Simulation summary

tetragonal Ga2GeSe (No. 122) (pressurized to 8 GPa) was studied in PBEsol, where its theoretical min. direct gap equals 0.973 eV.
tetragonal Ag5Al (No. 123) (+0.75% [100] uniaxial strain) was studied in EAM (force field), where its lowest optical-branch frequency at the BZ center (negative for an imaginary mode) equals 51.37 cm⁻¹.
tetragonal Ge13C (No. 119) ((001) in-plane biaxial strain of +1%) was studied in r2SCAN, where its DOS within ~0.4 eV of EF equals 0.079 states/eV per atom, its strain energy equals 1.926 meV atom⁻¹ and its mean biaxial stress (tension positive) equals 1.445 GPa.
rhombohedral ZnCN2 (No. 166) was studied in LAK, where its mean atomic volume equals 11 Å^3/atom. Measurements on ZnCN2 (I-42d) find a volume of 13.16 Å³/atom (293 K, diffraction).
Within AFQMC, tetragonal MgB2SiN4 (No. 121) is found to have a crystal binding energy relative to isolated atoms of 5.611 eV atom⁻¹.
Within DSH, AlO (Immm) (on the lattice of GaO) is found to have a theoretical E_gap of 4.1 eV.
Hg2Cd3S2Te3 (Imm2) was studied in BEEF-vdW, where its mean atomic volume equals 33 Å^3/atom.
tetragonal WRuNi2 (No. 119) was studied in r2SCAN, where its ρλ perpendicular to the c-axis equals 11.92 10⁻¹⁶ Ω m² and its product of resistivity and electron mean free path along the c direction equals 7.738 10⁻¹⁶ Ω m².
Within PBEsol, hexagonal CePdP (No. 194) is found to have a magnetic moment per atom of 0.3 Bohr magnetons per atom.
SnGe4 (R3m) (at 3 GPa) was studied in r2SCAN, where its lowest optical-branch frequency at the BZ center (negative for an imaginary mode) equals 37.89 cm⁻¹.
tetragonal RhCu (No. 123) was studied in LDA, where its mean atomic volume equals 12 Å^3/atom.
Within r2SCAN+D3(BJ), orthorhombic ScGe2 (No. 63) is found to have a theoretical E_gap of 0.0 eV. In experiments on it, the band gap is 0 eV (a metal, no gap).
monoclinic AgCdAlS3 (No. 8) was studied in DD-r2SCANH, where its theoretical min. direct gap equals 2.613 eV.
Within r2SCAN, low-pressure Mg3BN3 ((0001) in-plane biaxial strain of -1%) is found to have a strain energy of 2.008 meV atom⁻¹ and a mean biaxial stress (tension positive) of -2.455 GPa.
Within PBEsol, orthorhombic KVBrCl5 (No. 44) (remark: doubtful: the gap is so narrow that the bands may be inverted) is found to have an electron effective mass of 1.69 m_e.
Within PBEsol, rhombohedral ordered Cs0.8K0.2H (No. 166) is found to have an εs of 10.